Calculated properties

Within LDA against the same mixture, KNi2S3 (R-3m) (compare: mixture) is found to have a LDA energy relative to the mixture of competing phases of 11 meV/atom.

Within r²SCAN, Y3Zn (Pm-3m) is found to have an elastic shear modulus of 21 GPa and a Young's modulus of 56 GPa.

Within GGA-PBE, FeV (Pm-3m) is found to have a highest magnetic moment on any atom of 1.16 μB, a saturation magnetization of 0.39 T, an absolute value of the spin polarization at E_F of 64 % and a lowest energy among non-FM spin configurations, referenced to FM of 13 meV per magnetic atom. Experiment gives FeV (Pm-3m) an ordered moment of 0.91 μB (for Fe, ordered alloy, average Fe moment) and a net moment of 0.41 μB/atom (roughly).

CsHg2 (I4/mcm) was studied in r²SCAN, where its ρ_calc equals 7.07 g/cc, its formation energy ΔE_cp relative to the most competing phases equals 89 meV/atom, its crystal binding energy relative to isolated atoms equals 0.74 eV atom⁻¹ and its DOS at E_F equals 0.54 per eV per atom.